DFT results

formula & space group & case & experimental value & functional & result \\
\hline
Al$_3$PAs$_2$ & P3m1 & - & - & PBE & lattice constant a 3.999 Å; lattice constant c 19.59 Å; density 3.204 g/cm³; mean distance to the nearest neighbour 2.431 Å \\
Na$_2$Mg$_2$CS & P4mm & biaxially strained by +0.75% in the (001) plane & - & PBEsol & lattice constant a 4.113 Å; lattice constant c 6.436 Å; density 2.115 g/cm³; mean distance to the nearest neighbour 2.446 Å; shortest distance from Na to its first shell of neighbours 2.646 Å; longest distance from Na to its first shell of neighbours 3.237 Å \\
NbSSe & P3m1 & +1.6% biaxial strain in the (0001) plane & - & PBE+D3(BJ) & lattice constant a 3.411 Å; lattice constant c 23.51 Å; density 5.718 g/cm³; mean distance to the nearest neighbour 2.528 Å; shortest distance from S to its first shell of neighbours 2.471 Å; longest distance from S to its first shell of neighbours 2.490 Å \\
manganese phosphorus trisulfide & C2/m & -1.5% [010] uniaxial strain & MnPS3 (C2/m): a = 6.077, b = 10.524, c = 6.796 Å (on the paper's own axes) & rev-vdW-DF2 & lattice constant a 6.024 Å; lattice constant b 10.24 Å; lattice constant c 6.718 Å; density 3.059 g/cm³; mean distance to the nearest neighbour 2.145 Å; shortest distance from P to its first shell of neighbours 2.039 Å \\
Mn$_3$SnC & Pm$\bar{3}$m & biaxially strained by +2.4% in the (111) plane & unstrained Mn3SnC (cubic antiperovskite, Pm-3m): a = 3.989 Å (powder, 300 K, x-ray diffraction) & PBEsol & lattice constant a 3.880 Å; density 8.414 g/cm³; mean distance to the nearest neighbour 2.093 Å; shortest distance from Mn to its first shell of neighbours 1.940 Å; longest distance from Mn to its first shell of neighbours 1.940 Å; strain normal to the (111) plane -1.920 % \\
Y$_2$Al$_3$BN$_6$ & Cm & at a pressure of 1.5 GPa & - & PBE & lattice constant a 12.21 Å; lattice constant b 3.159 Å; lattice constant c 7.649 Å; density 3.986 g/cm³; mean distance to the nearest neighbour 1.836 Å; shortest distance from Al to its first shell of neighbours 1.847 Å \\
ZrReS$_3$Te & P3m1 & biaxially strained by +1.2% in the (0001) plane & - & PBE+D3(BJ) & lattice constant a 3.433 Å; lattice constant c 12.40 Å; density 6.578 g/cm³; mean distance to the nearest neighbour 2.533 Å; shortest distance from Te to its first shell of neighbours 2.924 Å; longest distance from Te to its first shell of neighbours 2.924 Å \\
ScIn$_2$GaO$_6$ & R3 & - & - & PBEsol & lattice constant a 5.324 Å; lattice constant c 14.20 Å; density 6.294 g/cm³; mean distance to the nearest neighbour 2.029 Å; shortest distance from Sc to its first shell of neighbours 2.049 Å; longest distance from Sc to its first shell of neighbours 2.179 Å \\
chalcopyrite zinc silicon arsenide & - & - & a = 5.61, c = 10.88 Å (chalcopyrite, 298 K), density 4.7 g/cm³ (chalcopyrite) & PBEsol & lattice constant a 5.594 Å; lattice constant c 10.93 Å; density 4.725 g/cm³; mean distance to the nearest neighbour 2.387 Å; shortest distance from Zn to its first shell of neighbours 2.438 Å; longest distance from Zn to its first shell of neighbours 2.438 Å \\
IrPtSi$_2$ & P2$_1$/m & biaxially strained by -1.2% in the (001) plane & - & PBE & lattice constant a 5.408 Å; lattice constant b 3.536 Å; lattice constant c 6.158 Å; density 12.51 g/cm³; mean distance to the nearest neighbour 2.419 Å; shortest distance from Si to its first shell of neighbours 2.405 Å \\
HfTiN & Cmmm & +1.2% uniaxial strain along [010] & - & PBEsol & lattice constant a 6.941 Å; lattice constant b 7.562 Å; lattice constant c 3.110 Å; density 9.779 g/cm³; mean distance to the nearest neighbour 2.123 Å; shortest distance from Ti to its first shell of neighbours 2.079 Å \\
hcp palladium & P6$_3$/mmc & at a pressure of 4.5 GPa & - & r2SCAN & lattice constant a 2.722 Å; lattice constant c 4.584 Å; mean distance to the nearest neighbour 2.722 Å; mean distance from the Pd site to its 12 nearest neighbours 2.751 Å \\
Ga5PAs4 & R3m & +1% biaxial strain in the (0001) plane & - & PBE & lattice constant a 4.070 Å; lattice constant c 49.15 Å; density 4.799 g/cm³; mean distance to the nearest neighbour 2.466 Å; shortest distance from P to its first shell of neighbours 2.390 Å; longest distance from P to its first shell of neighbours 2.461 Å \\
α-quartz silica & P3$_1$21 & - & a = 4.91, c = 5.4 Å (α-quartz), density 2.65 g/cm³ (α-quartz (low quartz)) & PBE & lattice constant a 5.022 Å; lattice constant c 5.510 Å; density 2.487 g/cm³; mean distance to the nearest neighbour 1.626 Å; shortest distance from O to its first shell of neighbours 1.626 Å; longest distance from O to its first shell of neighbours 1.629 Å \\
P2Se3 & - & sheet, +2% uniaxial strain in its plane, at right angles to a shortest lattice vector & - & PBEsol & lattice constant a 4.168 Å; lattice constant b 11.66 Å; mean distance to the nearest neighbour 2.290 Å; height between the outermost atoms 2.779 Å; shortest distance from P to its first shell of neighbours 2.281 Å; longest distance from P to its first shell of neighbours 2.329 Å \\
Sc3Ga2AlN6 & Cm & at 4 GPa & - & r2SCAN & lattice constant a 11.26 Å; lattice constant b 3.354 Å; lattice constant c 7.667 Å; density 4.444 g/cm³; mean distance to the nearest neighbour 1.958 Å; shortest distance from N to its first shell of neighbours 1.839 Å \\
Sc$_2$InN$_3$ & P$\bar{3}$m1 & at a pressure of 3 GPa & - & PBE & lattice constant a 3.238 Å; lattice constant c 7.827 Å; density 5.764 g/cm³; mean distance to the nearest neighbour 2.262 Å \\
TaIr$_3$O$_8$ & Cmmm & -1.5% [001] uniaxial strain & - & PBE & lattice constant a 6.558 Å; lattice constant b 6.668 Å; lattice constant c 6.196 Å; density 10.86 g/cm³; mean distance to the nearest neighbour 1.997 Å; shortest distance from Ir to its first shell of neighbours 1.991 Å \\
GeSi3C3Sn & Pm & - & - & LDA & lattice constant a 5.632 Å; lattice constant b 3.311 Å; lattice constant c 5.854 Å; density 4.740 g/cm³; mean distance to the nearest neighbour 1.967 Å; β of the conventional cell 90.08 ° \\
ErTiFe$_8$Co$_3$ & Imm2 & - & - & PBE & lattice constant a 4.701 Å; lattice constant b 8.393 Å; lattice constant c 8.409 Å \\
Sr2ZrRuO6 & C2/m & +2% uniaxial strain along [100] & - & PBE & lattice constant a 10.09 Å; lattice constant b 5.690 Å; lattice constant c 5.778 Å; density 5.758 g/cm³; mean distance to the nearest neighbour 2.126 Å; shortest distance from O to its first shell of neighbours 2.001 Å \\
Mg2FeZn2O5 & C2/m & - & - & PBE+U & lattice constant a 5.273 Å; lattice constant b 3.052 Å; lattice constant c 12.59 Å; β of the conventional cell 97.20 ° \\
LiBSe2 & Cm & at 5 GPa & - & PBEsol & lattice constant a 7.149 Å; lattice constant b 3.249 Å; lattice constant c 6.011 Å; density 4.385 g/cm³; mean distance to the nearest neighbour 2.049 Å; shortest distance from Li to its first shell of neighbours 2.457 Å \\
RuRh & C2/m & biaxially strained by -0.8% in the (100) plane & - & PBE & lattice constant a 8.987 Å; lattice constant b 2.670 Å; lattice constant c 4.645 Å; density 12.33 g/cm³; mean distance to the nearest neighbour 2.658 Å; shortest distance from Ru to its first shell of neighbours 2.658 Å \\
LuTaO4 & P-4m2 & at 4 GPa & LuTaO4 (phase not stated) at ambient pressure: density 9.75 g/cm³ & PBEsol & lattice constant a 3.510 Å; lattice constant c 5.177 Å; density 10.93 g/cm³; mean distance to the nearest neighbour 2.065 Å; mean distance from the Lu site to its 4 nearest neighbours 2.119 Å \\
W2Sn2S5Te3 & P3m1 & +0.5% biaxial strain in the (0001) plane & - & r²SCAN+D3(BJ) & lattice constant a 3.389 Å; lattice constant c 27.67 Å; density 6.927 g/cm³; mean distance to the nearest neighbour 2.692 Å; shortest distance from Te to its first shell of neighbours 2.714 Å; longest distance from Te to its first shell of neighbours 3.849 Å \\
γ-tellurium dioxide & P2$_1$2$_1$2$_1$ & biaxially strained by +2% in the (100) plane & TeO2 (P212121): a = 4.351, b = 4.898, c = 8.576 Å (diffraction, on the paper's own axes); unstrained TeO2 (tetragonal, P41212): density 5.99 g/cm³ (298 K, X-ray density) & PBE & lattice constant a 4.465 Å; lattice constant b 5.214 Å; lattice constant c 8.997 Å; density 5.062 g/cm³; mean distance to the nearest neighbour 1.898 Å; shortest distance from O to its first shell of neighbours 1.879 Å \\
wurtzite GaN & P63mc & +1% uniaxial strain along [1-100] & unstrained GaN (P63mc): density 6.1 g/cm³ (298 K); unstrained GaN (hexagonal, P63mc): a = 3.189, c = 5.186 Å & PBEsol & lattice constant a 3.203 Å; lattice constant c 5.175 Å; density 6.089 g/cm³; mean distance to the nearest neighbour 1.948 Å; shortest distance from Ga to its first shell of neighbours 1.948 Å; longest distance from Ga to its first shell of neighbours 1.953 Å \\
CaTaNb2O6 & Amm2 & -4.5% biaxial strain in the (100) plane & - & PBEsol & lattice constant a 2.994 Å; lattice constant b 11.16 Å; lattice constant c 6.993 Å; density 7.144 g/cm³; mean distance to the nearest neighbour 1.995 Å; shortest distance from Nb to its first shell of neighbours 1.891 Å \\
ZnTa2O6 & P42/mnm & -0.8% uniaxial strain along [110] & - & PBE & lattice constant a 4.780 Å; lattice constant c 9.290 Å; density 8.188 g/cm³; mean distance to the nearest neighbour 2.008 Å; shortest distance from O to its first shell of neighbours 1.987 Å; longest distance from O to its first shell of neighbours 2.167 Å \\
CuZn & R-3m & - & CuZn (zhanghengite, Pm-3m): density 8.32 g/cm³ (calculated from X-ray cell) & PBEsol & lattice constant a 2.620 Å; lattice constant c 12.47 Å; density 8.665 g/cm³; mean distance to the nearest neighbour 2.571 Å; shortest distance from Zn to its first shell of neighbours 2.571 Å; longest distance from Zn to its first shell of neighbours 2.620 Å \\
Ni$_4$AgCuSn$_2$ & R$\bar{3}$m & biaxially strained by -0.8% in the (0001) plane & - & PBE & lattice constant a 4.267 Å; lattice constant c 21.36 Å; density 9.520 g/cm³; mean distance to the nearest neighbour 2.579 Å; shortest distance from Sn to its first shell of neighbours 2.582 Å; longest distance from Sn to its first shell of neighbours 3.045 Å \\